Pt<sub>2</sub>Te<sub>3</sub> (R-3m), tin substituting for platinum (Sn<sub>Pt</sub>) (next to 6 Te), 1 of 16 replaced; r2SCAN; substitution energy 1.2 eV
vacancy-ordered double perovskite K<sub>2</sub>TiCl<sub>6</sub>(111) surface (Fm-3m), slab thickness = 16.9 Å; r2SCAN+rVV10; electron affinity (EA) 4.6 eV
Cs<sub>2</sub>LiCrBr<sub>6</sub>(10-10) surface (P-3m1), slab thickness = 19.3 Å; PBEsol; total magnetic moment per atom 0.3 Bohr magnetons per atom
CaPt<sub>2</sub>GaSi(100) surface (P4/nmm), slab thickness = 4.1 Å; rev-vdW-DF2; computed band-gap energy 0.0 eV
Sc<sub>4</sub>SbTe<sub>3</sub> (Pmm2); r2SCAN+SOC; computed band-gap energy 0.0 eV
La4Al3InSe8 (Cm); PET-OMat-S (machine-learned potential); transverse sound velocity v<sub>t</sub> of the polycrystalline aggregate 2.367 km/s; Debye temperature from elastic wave velocities 265.9 K
InSb (P3m1); HSE06; computed largest eigenvalue gap in the neighborhood of the Fermi level 0.386 eV; computed HOMO-LUMO gap 0.386 eV [experiment: InSb (F-43m): band gap = 0.16 eV]
Li<sub>2</sub>AgAsS<sub>4</sub>(100) surface (I-42m), slab thickness = 13.9 Å; HSE06; computed direct band gap 2.167 eV
LaYAgZn(110) surface (P4mm), slab thickness = 7.7 Å; EV93; computed band-gap energy 0.0 eV
TiV<sub>2</sub>Si<sub>6</sub> (C222), neutral vanadium vacancy defect (Va<sub>V</sub>), 36 atoms per supercell, pure elements as reference; r2SCAN; formation energy 3.8 eV
VNbW2O10 (P4mm), neutral O vacancy (next to 1 V and 1 W), 28-atom cell, from the pure elements; r2SCAN; formation energy 3.5 eV
RuIrCo<sub>2</sub>Zn<sub>12</sub> (Fmm2); PBEsol; volume per atom 13 A^3/atom